DFT results

DD-r²SCANH run on CaTiO3 (Pna21) finished: theoretical bandgap energy = 4.69 eV [lab value: CaTiO3 (Pnma): band gap 3.2 eV (powder, 295 K, UV-vis absorption)]
DD-RSH-CAM run on cubic CaO2 (Pa-3, cubic) finished: theoretical bandgap energy = 8.40 eV
r²SCAN+U run on orthorhombic ordered Sn0.5Ge0.5O2 (Cmmm, orthorhombic), NM calculation finished: theoretical bandgap energy = 1.83 eV
HSE06 run on cubic K2Zn(CN)4 (Fd-3m, cubic) finished: theoretical bandgap energy = 7.80 eV
HSE06 run on Sn (I-43m) finished: theoretical bandgap energy = 1.09 eV [lab value: Sn (α, Fd-3m): band gap 0.0 eV (0 K)]
HSE06 run on hexagonal ErGaO3 (P6_3cm, hexagonal) (remark: 4f levels left out) finished: theoretical bandgap energy = 4.74 eV
HSE06 run on cubic ZnS (Pa-3, cubic) finished: theoretical bandgap energy = 2.31 eV [lab value: ZnS (phase not stated): band gap 3.68 eV (300 K)]
r2SCAN run on cubic Cu7Cd6 (I-43m, cubic) finished: theoretical bandgap energy = 0.00 eV